[r2SCAN+D3(BJ)] GaS (gallium monosulfide) in R-3m, #166, under biaxial strain of +2% in the (10-10) plane: volume = 22.2 Å³ per atom; vs lab value: unstrained GaS (P63/mmc): volume 21.57 Å³/atom (diffraction)
[r2SCAN+D3(BJ)] O in C2/m, at 1.5 GPa: volume = 10.6 Å³ per atom
[SCAN+rVV10] MnPdS3Se in Cm, #8, -0.8% uniaxial deformation along [010]: volume = 19.1 Å³ per atom
[r²SCAN] BrCl5Cs2Ni in I4mm, #107: volume = 30.2 Å³ per atom
[r²SCAN] Cs3ScF6 (tricesium hexafluoroscandate) in Fm-3m, #225: volume = 22.3 Å³ per atom
[PET-MAD-S 1.6 (machine-learned potential)] Al4As2NP in P-4m2, #115: volume = 18.5 Å³ per atom
[PET-OMat-S (machine-learned potential)] intermetallic ZrMo3 in Fm-3m, #225: volume = 16.9 Å³ per atom
[HSE] W2Mo3Ni in Cm: volume = 15.0 Å³ per atom
[HSE] ClF5Rb3Rh in Cm, #8: volume = 25.2 Å³ per atom
[r²SCAN] Ge4S5Sn in Immm, #71: volume = 20.6 Å³ per atom
[r2SCAN+D3(BJ)] S5SeTiZr2 in Cm, #8, under biaxial strain of -0.75% in the (001) plane: volume = 21.8 Å³ per atom
[HSE] Li2PdAl in F-43m: volume = 14.0 Å³ per atom; vs lab value: volume 13.72 Å³/atom (diffraction)
[GGA-PBEsol] intermetallic HfPdNiAl in P-6m2, #187: volume = 15.3 Å³ per atom
[r²SCAN] intermetallic Cu2Ni3Sn2 in C2/m, #12, under biaxial strain of -0.75% in the (001) plane: volume = 15.6 Å³ per atom
[GGA-PBEsol] intermetallic Ca4AgPd3Zn2 in C2, #5: volume = 21.2 Å³ per atom
[GGA-PBEsol] hafnium tantalum germanide HfTaGe in P4/nmm, #129, external pressure of 5 GPa: volume = 17.4 Å³ per atom
[GGA-PBEsol] Cr2TiW2N5 in P-6m2, P-6m2 order with 0% unlike pairs: volume = 9.2 Å³ per atom
[EAM (force field)] Ag4Au4Al in Cm, +1% biaxial strain in the (001) plane: volume = 16.9 Å³ per atom
[GFN1-xTB (tight binding)] VWMo2Se8 in Imm2 (remark: doubtful: it relaxed to a cell whose proportions differ from the given one's by over 8%): volume = 18.6 Å³ per atom
[LAK] GeSe2 (germanium(IV) selenide) in I-42d, #122, under biaxial strain of +2.4% in the (001) plane: volume = 29.9 Å³ per atom
[PET-OMAD-S (machine-learned potential)] nickel oxide Ni3O4 in Cmmm, #65: volume = 9.3 Å³ per atom
[SevenNet-0 (machine-learned potential)] Ti3Pt5 in P2/m (remark: doubtful: it relaxed to a cell whose proportions differ from the given one's by over 8%): volume = 15.7 Å³ per atom; vs lab value: Ti3Pt5 (Ibam): volume 15.21 Å³/atom (diffraction)
[MACE-MPA-0 (machine-learned potential)] intermetallic BaRu2Ga5 in Immm, #71, under biaxial strain of +1% in the (001) plane: volume = 21.0 Å³ per atom
[PET-OMAD-S+D3(BJ) (machine-learned potential)] C4H4N8O2 in P2_1/c, #14, external pressure of 6 GPa: volume = 8.0 Å³ per atom; vs lab value: C4H4N8O2 (P21/c) at ambient pressure: volume 10.03 Å³/atom (153 K, diffraction)
[HSE] intermetallic LaAu4Sn3 in P4/mmm, #123: volume = 23.8 Å³ per atom
[GGA-PBEsol] Al2FeMnPt2Ti2 in P-4m2, #115: volume = 13.4 Å³ per atom
[r²SCAN] Ge12SiSn in R3m, #160, external pressure of 6 GPa: volume = 21.8 Å³ per atom
[r²SCAN] tantalum vanadium silicide TaVSi in P-62m, #189: volume = 14.7 Å³ per atom
[GGA-PBEsol] monoclinic aluminum orthoniobate in C2/m, #12, -0.8% uniaxial deformation along [010]: volume = 11.7 Å³ per atom
[PET-OMat-S (machine-learned potential)] CuAlTe2 (copper aluminium ditelluride) in P4_2/m, #84: volume = 33.5 Å³ per atom
[MACE-MPA-0 (machine-learned potential)] intermetallic TiV2Mn in Fm-3m, #225: volume = 13.3 Å³ per atom
[rev-vdW-DF2] calcium tin oxide CaSnO2 in Pmmn, #59: volume = 18.5 Å³ per atom